Computed values

| formula | space group | system | lab value | functional | remark | result |
|---|---|---|---|---|---|---|
| orthorhombic Cu3MnRb4F12 | Amm2 | - | - | PBE+U | - | magnetic moment 0.18 μB per atom |
| tetragonal ordered Ba0.5Sr0.5ZrO3 | P4/mmm | +1.5% equibiaxial strain in (001), other strain components zero | - | PBE0@PBE | - | calculated band gap 5.66 eV |
| rock-salt HfC | Fm-3m | - | - | AM05 | - | calculated band gap 0.00 eV |
| monoclinic AlGaInN3 | Cm | under biaxial strain of -0.5% in the (001) plane | - | PET-OMat-S (machine-learned potential) | - | energy relative to the unstrained cell 0.584 meV/atom; mean in-plane stress, positive in tension -1.478 GPa |
| monoclinic Ni2PdPtSi4 | Pm | - | - | PBE | doubtful: it includes the strain energy of another functional's geometry | formation energy -0.53 eV per atom |
| orthorhombic ordered W0.25Mo0.75Te2 | Imm2 | - | - | rev-vdW-DF2 | doubtful | hole mass (harmonic mean over directions) 1.512 m_e |
| KZnAs | F-43m | - | KZnAs (P63/mmc): volume = 26.43 Å³/atom (diffraction) | PBEsol | - | volume 25.2 Å³ per atom |
| orthorhombic CuNaH2S2 | Pccm | - | - | mBJ | - | calculated smallest direct gap 2.741 eV |
| tetragonal ordered Sr0.5Ca0.5MnO3 | P4/mmm | - | - | PBEsol | not the ground state | formation energy -2.33 eV per atom |
| orthorhombic Nb2FeAlBa4O12 | Amm2 | +1.5% uniaxial strain parallel to [010] | - | r2SCAN | - | magnetic moment 0.25 μB per atom |
| rhombohedral MgB2ZrO6 | R-3 | under biaxial strain of -2.25% in the (0001) plane | - | PBEsol | - | calculated smallest direct gap 4.369 eV |
| orthorhombic ordered Mg0.375Cd0.25Zn0.375S | Cmm2 | - | - | r2SCAN | - | volume 22.1 Å³ per atom |
| R8 Si | - | -1% uniaxial strain parallel to [0001] | - | r2SCAN | - | lowest optical phonon at the zone centre (negative if imaginary) 152.2 cm⁻¹ |
| rhombohedral AlInO3 | R3c | - | - | r2SCAN | doubtful: it includes the strain energy of another functional's geometry | formation energy -2.56 eV per atom |
| cubic PbTiO3 | Pm-3m | on the lattice of BaTiO3 | - | PET-OMat-S (machine-learned potential) | - | lowest optical phonon at the zone centre (negative if imaginary) -253.4 cm⁻¹ |
| ScSbSeTe2 | - | two-dimensional structure, uniaxial Δa/a_0 = -0.5%, with a the shortest lattice vector | - | HSE06 | - | calculated band gap 1.29 eV |